Simulation summary

BaTi2O5 (C2) by the RPA on formation and cohesion (on PBEsol's orbitals) (remark: from hcp Ti) -> RPA energy of formation ΔE_f -3.28 eV/atom
LiTl (Pm-3m) by the RPA on formation and cohesion (on PBEsol's orbitals) -> RPA energy of formation ΔE_f -0.22 eV/atom, RPA cohesive energy 2.02 eV/atom [measured: formation enthalpy -53.6 kJ/mol (β-brass type, 298 K)]
chalcopyrite AgGaTe2 by the RPA on formation and cohesion (on PBEsol's orbitals) -> RPA energy of formation ΔE_f -0.33 eV/atom, RPA cohesive energy 2.74 eV/atom [measured: formation enthalpy -140.2 kJ/mol, cohesive energy 2.81 eV per atom (mass spectrometry)]
CoNbSi (Pnma) by the RPA on formation and cohesion (on PBEsol's orbitals) (remark: from ferromagnetic hcp Co) -> RPA energy of formation ΔE_f -0.70 eV/atom
B2Be3Ga2S9 (P1) by the RPA on formation and cohesion (on PBEsol's orbitals) -> RPA energy of formation ΔE_f -0.89 eV/atom, RPA cohesive energy 4.01 eV/atom
half-Heusler PtSbSc by the RPA on formation and cohesion (on PBEsol's orbitals) -> RPA energy of formation ΔE_f -1.24 eV/atom
AlNi2 (Pnma) by the RPA on formation and cohesion (on PBEsol's orbitals) -> RPA energy of formation ΔE_f -0.46 eV/atom
Ba2O9SrY4 (R3) by the RPA on formation and cohesion (on PBEsol's orbitals) -> RPA energy of formation ΔE_f -3.48 eV/atom, RPA cohesive energy 6.16 eV/atom
B2 ScZn by the RPA on formation and cohesion (on PBEsol's orbitals) -> RPA energy of formation ΔE_f -0.40 eV/atom, RPA cohesive energy 2.75 eV/atom [measured: formation enthalpy -83 kJ/mol (298 K, high-temperature direct synthesis calorimetry)]
Cu3Au-type Ir3Zr by the RPA on formation and cohesion (on PBE's orbitals) -> RPA energy of formation ΔE_f -0.79 eV/atom, RPA cohesive energy 7.49 eV/atom
Pb2Pt (I4/mcm) by the RPA on formation and cohesion (on PBEsol's orbitals) -> RPA energy of formation ΔE_f -0.19 eV/atom
Zn2Si2BN5 (P21) by the RPA on formation and cohesion (on PBEsol's orbitals) -> RPA energy of formation ΔE_f -0.82 eV/atom, RPA cohesive energy 4.87 eV/atom
YPdAs (P63mc) by the RPA on formation and cohesion (on PBEsol's orbitals) (remark: from grey As) -> RPA energy of formation ΔE_f -1.27 eV/atom
YNbN2 (P63/mmc) by the RPA on formation and cohesion (on PBEsol's orbitals) -> RPA energy of formation ΔE_f -1.55 eV/atom
cubic BaO3Zr (Pm-3m) by the RPA on formation and cohesion (on PBEsol's orbitals) (remark: from hcp Zr) -> RPA energy of formation ΔE_f -3.55 eV/atom [measured: formation enthalpy -1780 kJ/mol (298 K, Barin's thermochemical tables)]
Pd6In2B (Fm-3m) by the RPA on formation and cohesion (on PBEsol's orbitals) (remark: from fcc In) -> RPA energy of formation ΔE_f -0.55 eV/atom
ClF3 (P-1) by the RPA on formation and cohesion (on PBEsol's orbitals) -> RPA energy of formation ΔE_f -0.44 eV/atom, RPA cohesive energy 1.14 eV/atom
Au3In (Pmmn) by the RPA on formation and cohesion (on PBEsol's orbitals) (remark: from fcc In) -> RPA energy of formation ΔE_f -0.15 eV/atom
half-Heusler YPdBi (F-43m) by the RPA on formation and cohesion (on PBEsol's orbitals) -> RPA energy of formation ΔE_f -1.09 eV/atom, RPA cohesive energy 4.44 eV/atom
Co2Ge4Li (R-3m) by the RPA on formation and cohesion (on PBEsol's orbitals) (remark: from ferromagnetic hcp Co) -> RPA energy of formation ΔE_f -0.11 eV/atom
BNb (I41/amd) by the RPA on formation and cohesion (on PBEsol's orbitals) -> RPA energy of formation ΔE_f -0.83 eV/atom
LiN3Si2 (Cmc21) by the RPA on formation and cohesion (on PBEsol's orbitals) -> RPA energy of formation ΔE_f -1.21 eV/atom, RPA cohesive energy 5.32 eV/atom
CsN2V (Fd-3m) by the RPA on formation and cohesion (on r2SCAN's orbitals) -> RPA energy of formation ΔE_f -0.73 eV/atom
Li8SiSn (R-3m) by the RPA on formation and cohesion (on PBEsol's orbitals) (remark: from white Sn) -> RPA energy of formation ΔE_f -0.30 eV/atom